r2SCAN+D3(BJ) run on trigonal CaCdCl2H2O2 [P3m1], (2+2) SL finished: calculated energy band gap = 3.5 eV
r2SCAN+rVV10 run on lead mercury telluride PbHgTe2, 2D sheet finished: VBM depth below vacuum = 5.4 eV
DFT (LDA) run on ZrWSn2Se4S4 [P2], 2 + 2 superlattice finished: mean atomic volume = 23 Å3/atom
DFT-PBEsol run on tetragonal Ta-Co compound TaCo3 [I4/mmm] finished: ΔE_f = -0.2 eV per atom
DFT-PBE run on rocksalt cadmium selenide finished: mean atomic volume = 24 Å3/atom; vs experiment: CdSe (P63mc): volume 28.05 Å³/atom (diffraction)
HSE06@PBE run on tungsten disulphide (WS2), 2D sheet finished: calculated E_g^dir = 2.465 eV
DFT-PBEsol run on HfTiN [Pmn21] (remark: doubtful: it includes the strain energy of another functional's geometry) finished: ΔE_f = -1.4 eV per atom
PBEsol+D3(BJ) run on thallous oxide (Tl2O), 2D sheet, parallel bilayer, Tl-on-O stacking finished: binding energy per unit area between the two layers = 0.706 J/m²
DFT-HSE06 run on monoclinic AlGa3P2Sb2 [Cm] finished: calculated energy band gap = 0.9 eV
DFT-r2SCAN run on cobalt ditelluride (CoTe2), 2D sheet, parallel-stacked bilayer, Te on top of Te finished: N(E) within ~0.2 eV of E_F = 0.533 states/eV per atom
PET-OMat-S (machine-learned potential) run on MnCrRhCo [P4/mmm], 2 + 2 superlattice finished: bulk modulus K = 197 GPa
DFT-PBEsol run on SeTeZr, 2D sheet, parallel bilayer, Se-on-Te stacking finished: N(E) within ~0.2 eV of E_F = 0.258 states/eV per atom
PBE+D3(BJ) run on Bi2SSe2, 2D sheet finished: VBM depth below vacuum = 6.0 eV
DFT-PBE run on tetragonal ordered Si0.5Ge0.5 [I-4m2], (3+3) SL finished: mean atomic volume = 22 Å3/atom
PBE+D3(BJ) run on MoSTe, 2D sheet, parallel bilayer, S-on-Mo stacking (remark: doubtful: the gap is so narrow that the bands may be crossed or inverted) finished: calculated E_g^dir = 0.463 eV
PBE+D3(BJ) run on SSeV, 2D sheet, parallel-stacked bilayer, Se on top of Se finished: calculated energy band gap = 0.0 eV